Calculated properties

Compound  Space group  System  Method  Remark  Theoretical energy band gap [eV]  experiment
AsB₇N₃P₃  #44  +2.4% strain along [001], no Poisson relaxation  hybrid DFT (HSE06)  -  1.3  -
As₂NNi₂Sr₂  #12  uniaxially strained by -1% along [001]  DFT (r2SCAN)  -  0.0  -
GeMgTe₂  #123  -  hybrid DFT (HSE06)  -  0.0  -
tetracobalt nitride  #221  under biaxial strain of +2.25% in the (001) plane  DFT (PBEsol)  -  0.0  -
C6H6N2OS2  P21  at 2 GPa  vdW-DF  -  1.5  -
Al₃CNb₅  #193  -  BEEF-vdW  -  0.0  -
Aurivillius-phase BBN  -  -  DD-RSH-CAM  -  3.6  band gap 3.2 eV (powder, UV-visible absorption)
CoHf₃O  #63  -  HISS  -  0.0  -
In3AlGaPAs4  C2  -4.5% biaxial strain in the (100) plane  PBE0-1/3  -  2.2  -
Ba₃FeO₉Sn₂  #164  pressurized to 2.5 GPa  sX-LDA  -  0.0  -
HfLaO₆Sb  #149  -  hybrid DFT (HSE06)  -  5.2  -
Cs2NbBr4I2  I4/mmm  on the lattice of Rb2NbBr4I2  PBEsol+DMFT  -  0.0  -
Bi₂GeSe₂Te₂  #166  -  DFT (r2SCAN)  -  0.0  -
BiSbS3  C2/m  -  GW (G0W0 from HSE06)  -  1.8  -
alpha-indium sesquitelluride  -  -  HSE06+D3(BJ)  doubtful: the gap is so narrow that the bands may be crossed or inverted  0.1  In2Te3 (sphalerite, high-temperature, F-43m): band gap 1.0 eV (298 K, approximate)
HgCd2SSe2  Imm2  -  DFT (PBEsol)  doubtful: the gap is so narrow that the bands may be crossed or inverted  0.1  -
Al₂Rh₂Sn  #164  fixed Rh₂In₂Sn cell  DFT (r2SCAN)  -  0.0  -
ordered Ba₀.₅Sr₀.₅ZrO₃  #160  pressurized to 15 GPa  hybrid DFT (HSE06)  doubtful: the cell's symmetry or starting geometry may have kept it from a lower structure  5.0  -
Cd₄Se₅Sn  #82  -  SCAN+rVV10  -  1.5  -
O₆ScTiY₂  #148  -  hybrid DFT (HSE06)  -  2.2  -
InS₂Sc  #160  -  TPSSh  -  0.7  -
PbPdTi  #216  -  r²SCAN0  -  1.3  -
CdSSnTe  #8  -  hybrid DFT (HSE06)  -  0.0  -
Al₄CoIrRh₂  #166  -  GAM  -  0.0  -